Benchmark for ZnV2O4 (Fd-3m)

### Volume
| source | value | notes |
|---|---|---|
| DFT-r2SCAN | 10.42 Å³/atom | calculated |
| DFT-PBE | 10.65 Å³/atom | calculated |
| expt. | 10.62 Å³/atom | diffraction |

### Density
| source | value | notes |
|---|---|---|
| DFT-r2SCAN | 5.26 g/cm³ | calculated |
| DFT-PBE | 5.15 g/cm³ | calculated |
| expt. | 5100 kg/m³, or 5.1 g/cm³ | - |
| expt. | 5.16 g/cm³ | spinel, X-ray density |